Task: estimate the MS-B86bl result for MgMo2Pt3 [P4/mmm].
Answer: mean atomic volume 15.1 A^3/atom

Q: What does DFT (LDA) give for CdN6 [C2]?
A: The mean atomic volume is 13.0 A^3/atom.

Q: What does DFT-PBEsol give for Cd2ZnSe3 [P3m1]?
A: The mean atomic volume is 26.1 A^3/atom.

Q: What does DFT-PBEsol give for rutile HfO2 [P42/mnm] (+2% biaxial strain in the (001) plane)?
A: The mean atomic volume is 12.7 A^3/atom.
Experimentally, unstrained HfO2 (P21/c) has a volume of 11.53 Å³/atom (diffraction).

Task: estimate the DFT-r2SCAN result for Ag3CuCl4 [I-42m] ((100) biaxial strain, ε = +2.4%).
Answer: mean atomic volume 24.6 A^3/atom

Q: What does r²SCAN+rVV10 give for Au2AgCoIn2 [P-4m2] (remark: not the ground state)?
A: The mean atomic volume is 20.6 A^3/atom.

Q: What does DFT-HSE06 give for Zr3SiS [Cmcm]?
A: The mean atomic volume is 19.1 A^3/atom.

Task: estimate the DFT-PBEsol result for AgGaBr2I2 [P1].
Answer: mean atomic volume 35.8 A^3/atom

Task: estimate the DFT-r2SCAN result for ordered Sc0.75In0.25N [Pm-3m] (-1% uniaxial strain parallel to [111]).
Answer: mean atomic volume 11.7 A^3/atom

Task: estimate the optPBE-vdW result for Pt6Ge2Si [P-62m].
Answer: mean atomic volume 15.7 A^3/atom

Q: What does DFT (LDA) give for InGaAl2N4 [Amm2]?
A: The mean atomic volume is 11.5 A^3/atom.

Q: What does r²SCAN+D3(BJ) give for Ga2Se2S3 [C2/m]?
A: The mean atomic volume is 22.7 A^3/atom.

Q: What does DFT-r2SCAN give for CsH2P [Cm]?
A: The mean atomic volume is 22.5 A^3/atom.

Q: What does DFT-r2SCAN give for CuAu2AsS4 [I-42m]?
A: The mean atomic volume is 20.7 A^3/atom.

Q: What does DFT (LDA) give for anti-CdI2-type Ti2O?
A: The mean atomic volume is 11.6 A^3/atom.

Task: estimate the PET-OMAD-S (machine-learned potential) result for Lu3GeS2 [P-3m1].
Answer: mean atomic volume 20.2 A^3/atom

Q: What does DFT-PBEsol give for Hf2Sn2O [P4/mmm]?
A: The mean atomic volume is 19.1 A^3/atom.

Task: estimate the r²SCAN+D3(BJ)-ATM result for MgHgZnS3 [Imm2].
Answer: mean atomic volume 22.4 A^3/atom

Task: estimate the DFT-PBEsol result for Cs3Bi2Br9 [P-3m1] (+3% biaxial strain in the (0001) plane).
Answer: mean atomic volume 39.5 A^3/atom
Experimentally, unstrained Cs3Bi2Br9 (P-3m1) has a volume of 38.79 Å³/atom (diffraction).

Q: What does DFT (LDA) give for Na2BaP2 [I4/mmm]?
A: The mean atomic volume is 23.5 A^3/atom.

Task: estimate the BLYP result for V5Mo [P4/mmm].
Answer: mean atomic volume 14.3 A^3/atom

Q: What does PET-OMAD-S (machine-learned potential) give for ScGe2 [Cmcm]?
A: The mean atomic volume is 17.7 A^3/atom.

Q: What does DFT (LDA) give for MgZr2O5 [Cmcm]?
A: The mean atomic volume is 13.1 A^3/atom.

Q: What does DFT-r2SCAN give for CsLiTe [Pnma]?
A: The mean atomic volume is 40.3 A^3/atom.